compound, space group, case, lab value, method, remark, result
beta-molybdenum digermanide, -, -, -, optB88-vdW, -, density of states within about 0.4 eV of the Fermi level 0.286 states/eV per atom
Zn4STe3, R3m, "P substituting for Te (site 2 of 3), 1 in 12", -, r2SCAN, -, lattice constant a 4.160 Å; lattice constant c 41.06 Å; mean distance from the doped site to its 4 nearest neighbours 2.313 Å; change in volume per atom -2.388 %
MgCd5S4Te2, Cm, "Zn substituting for Cd (site 3 of 5), 1 in 15", -, r2SCAN+D3(BJ), -, substitution energy -0.2 eV
La2Ni3IrSn4, C222, "Al substituting for Sn (site 2 of 3), 1 in 12", -, r2SCAN, -, substitution energy -0.1 eV
TiMnPtAl, F4̄3m, -, -, MACE-MPA-0 (machine-learned potential), -, lowest optical phonon at the zone centre (negative if imaginary) 166.6 cm⁻¹
Pd3Se4, C2/m, "(110) surface, 10.9 Å film", -, HSE12s, -, work function 5.5 eV
triclinic bismuth orthotantalate, -, "C-on-O substitution (C_O) (site 8 of 8), 1 out of 16", -, r2SCAN, -, net spin moment of the cell 2 μB; largest spin moment on one atom 1.194 μB
ordered Ga₀.₄Al₀.₆P, C2, "(100) facet, film thickness 12.9 Å", -, HSE03, -, theoretical smallest direct gap 1.479 eV
SrGaP₂O₈, C2/m, -, -, SevenNet-0 (machine-learned potential), -, volume 13 Å³ per atom
CaTiGeO₅, C2/c, "Pb-on-Ge substitution (Pb_Ge), 1 out of 4", -, HSE06, -, theoretical widest gap near the Fermi level 3.608 eV; theoretical gap between filled and empty levels 3.608 eV
La₄Ga₂Al, R3̄m, "Tl-on-Ga substitution (Tl_Ga), 1 out of 8", -, r2SCAN+rVV10, -, density of states within about 0.4 eV of the Fermi level 0.863 states/eV per atom
monoclinic iron(III) arsenate, -, -, "ordered moment 4.01 μB (for Fe, 4.2 K, time-of-flight neutron powder diffraction)", r2SCAN+rVV10, not the ground state, largest spin moment on one atom 3.973 μB
AuInSn, Cm, "Pb-on-In substitution (Pb_In) (site 2 of 4), 1 out of 12", -, r2SCAN, -, density of states within about 0.4 eV of the Fermi level 0.352 states/eV per atom
RbKCdSn, Amm2, -, -, PET-OMat-S (machine-learned potential), -, volume 41 Å³ per atom
Rb2NbO3F, I4mm, -, -, LDA, doubtful: it includes the strain energy of another functional's geometry, formation energy -2.9 eV per atom
CaAgF₃, R3c, "(112̄0) facet, film thickness 11.9 Å", -, PBEsol, -, theoretical band gap 2.1 eV